Compound & Space group & Case & experimental value & Functional & Result \\
\hline
cubic AlPBr4Cl4 & P-43m & - & - & r²SCAN+D4 & enthalpy of formation -0.96 eV atom⁻¹ \\
orthorhombic Cs3AuCN2 & Pmmm & - & - & r²SCAN+rVV10 & electron density-of-states effective mass 0.60 m0; smallest principal value of the conduction-band effective mass tensor 0.45 m0; heaviest principal electron mass 0.76 m0; energy separation to the next conduction band at the CBM 2.38 eV; valence-band DOS effective mass 11.33 m0; mh* along the lightest direction 3.95 m0 \\
H3SI & R3m & - & - & r²SCAN & magnetization M 0.00 μ_B/atom \\
B2 TaRu & Pm-3m & - & volume = 16.19 Å³/atom (diffraction) & r²SCAN & mean atomic volume 15.8 Å3/atom \\
hexagonal LiBaP & P63/mmc & - & - & r²SCAN & mean atomic volume 25.7 Å3/atom \\
monoclinic Li2SO4·H2O & P21 & - & - & r²SCAN & magnetization M 0.00 μ_B/atom \\
nordenskiöldine (CaSn(BO3)2) & - & - & - & HSE06 & calculated Eg (direct) 6.24 eV \\
hexagonal Mg2RuGe & P63/mmc & - & - & r²SCAN & enthalpy of formation -0.26 eV atom⁻¹ \\
Cs2CaSiO4 & Pca21 & - & - & r²SCAN & mean atomic volume 19.5 Å3/atom \\
rhombohedral MgIn2Se4 & R-3m & - & - & HSE06+D3 & calculated bandgap energy 1.39 eV \\
cubic AuHgP & F-43m & - & - & r²SCAN+rVV10 & magnetization M 0.00 μ_B/atom \\
BaMgAs2O7 & P21/c & gap: G0W0, wavelength: 205, thickness: 500 & - & r²SCAN+rVV10 with independent particles and G0W0's gap, at 205 nm & sub-direct-gap refractive index n(205 nm) 1.80; birefringence at 205 nm (if below the direct band gap) 0.011 \\
tetragonal KMgSb & P4/nmm & - & volume = 31.65 Å³/atom (diffraction) & r²SCAN & mean atomic volume 31.9 Å3/atom \\
NaAlSiO4 & P21/c & - & - & r²SCAN+rVV10 & magnetization M 0.00 μ_B/atom \\
tetragonal CrSeBr & P42/mmc & double counting: following, kelvin: 600 & - & PBEsol+DMFT at 600 K & spectral weight on magnetic ions normalised to the total at the poorer edge of the DMFT energy gap, assigned 0 if there is no gap or a broad band sets it 51 % \\
KCuTe2 & P4/nmm & wavelength: 520, thickness: 10 & - & r²SCAN & b* 9; chroma C* 14; integrated solar absorptance A_sol of an optically flat surface 42 %; VLT of a 10 nm film 84 %; hyperbolic bandwidth 2.00 eV \\